G₀W₀@PBE predicts that NaGe<sub>3</sub>P<sub>3</sub> (Pmc2<sub>1</sub>) (r2SCAN-optimized structure) has a theoretical least direct gap of 2.13 eV.
PBE predicts that LaTi<sub>2</sub>Al<sub>20</sub> (Fd-3m) has a formation energy of -0.24 eV/atom.
Experimentally, La3LuSe6 (Pnnm) has a band gap of 1.26 eV (powder, diffuse reflectance). HSE06 gives La3LuSe6 (Pnnm) (on the r2SCAN+rVV10 structure) a theoretical band gap of 1.00 eV.
In experiments on GeS (Pnma), the smallest direct gap is 1.59 eV (single crystal, 295 K, photoreflectance). B3LYP gives orthorhombic GeS (Pnma) (on the r2SCAN+rVV10 structure) a theoretical least direct gap of 2.24 eV.
In experiments on ZnMoO4 (P-1), the volume is 14.27 Å³/atom (diffraction). PBE+U gives ZnMoO4 (P-1) a volume of 15.3 Å³/atom.
B3LYP predicts that PrAlO3 (R-3c) (remark: 4f levels left out) has a theoretical least direct gap of 6.04 eV.
DD-r²SCANH with spin-orbit coupling gives CsNbB2O6 (Pmn21) (on the r2SCAN structure) a theoretical band gap of 6.43 eV.
In the lab, AlAs (F-43m) shows a band gap of 2.16 eV (cubic, indirect). QSGW with the vertex gives zinc-blende AlAs (F-43m) (on the r2SCAN structure) a theoretical band gap of 2.53 eV.
revPBE+D3 predicts that orthorhombic InVO<sub>4</sub> has a formation energy of -1.93 eV/atom.
Measurements on RbOs2O6 (Fd-3m) find a volume of 14.34 Å³/atom (2 K, diffraction). HSEsol gives β-pyrochlore RbOs<sub>2</sub>O<sub>6</sub> a volume of 14.1 Å³/atom.
When Er (P63/mmc) is measured, the bulk modulus is 44.4 GPa (CRC handbook value). revPBE+D3 gives Er (P63/mmc) a bulk modulus of 45 GPa.
vdW-DF3-opt2 predicts that Cs<sub>2</sub>In<sub>2</sub>(Te<sub>4</sub>O<sub>10</sub>)(TeO<sub>3</sub>)<sub>2</sub> (P-1) has a formation energy of -1.40 eV/atom.
HSE06+D3 gives CaB<sub>3</sub>O<sub>3</sub>(OH)<sub>5</sub>·4H<sub>2</sub>O (P2<sub>1</sub>/c) a theoretical least direct gap of 6.97 eV.
When CrH (P63/mmc) is measured, the formation enthalpy is -6 kJ/mol (298 to 423 K). rVV10 predicts that hexagonal CrH (P6<sub>3</sub>/mmc) has a formation energy of 0.03 eV/atom.
As measured, Na2In2SiS6 (Cc) has a band gap of 3.27 eV (monoclinic). CAM-B3LYP predicts that Na<sub>2</sub>In<sub>2</sub>SiS<sub>6</sub> (Cc) (r2SCAN-optimized structure) has a theoretical band gap of 6.20 eV.
As measured, Bi3(TeO6)(BO3) (P63) has a = 8.751, c = 5.898 Å (293 K, diffraction). LDA predicts that Bi<sub>3</sub>(TeO<sub>6</sub>)(BO<sub>3</sub>) (P6<sub>3</sub>) has a lattice constant a of 8.710 Å and a lattice constant c of 5.711 Å.
Experimentally, EuSe (Fm-3m) has a bulk modulus of 52 GPa (298 K). B3LYP gives rock-salt EuSe (Fm-3m) a bulk modulus of 41 GPa.
r²SCAN+D3 gives La3Ni (Pnma) a lattice constant a of 6.999 Å, a lattice constant b of 10.099 Å and a lattice constant c of 6.637 Å.
As measured, Si (Fd-3m) has a C33 of 165.7 GPa (single crystal, literature standard; sample axes, axes 1 and 2 not cube axes) and a C44 of 80 GPa (cubic). SCAN predicts that Si-I has an elastic constant C33 of 172 GPa, an elastic constant C44 of 84.5 GPa and an elastic constant C66 of 84.5 GPa.
G₀W₀@HSE06 gives Bi<sub>2</sub>I<sub>4</sub>O<sub>13</sub> (P2<sub>1</sub>2<sub>1</sub>2<sub>1</sub>) (r2SCAN-optimized structure) a theoretical band gap of 5.41 eV.
In experiments on InSe (R3m), the band gap is 1.35 eV (layered bulk crystal, polytype not specified, optical transmission). r²SCAN0 gives 3R-InSe a theoretical band gap of 2.11 eV.
When MnAl2O4 (Fd-3m) is measured, the C44 is 124.9 GPa (single crystal, Brillouin scattering). PBEsol predicts that MnAl2O4 spinel (Fd-3m) has an elastic constant C33 of 269 GPa, an elastic constant C44 of 90.1 GPa and an elastic constant C66 of 90.1 GPa.
In experiments on ZrMo2 (Fd-3m), the formation enthalpy is -17.4 kJ/mol (powder, high-temperature direct synthesis calorimetry). PBE+D3 predicts that C15 ZrMo<sub>2</sub> (Fd-3m) has a formation energy of -0.12 eV/atom.
RPBE predicts that ZrAu2 (I4/mmm) has a volume of 19.5 Å³/atom.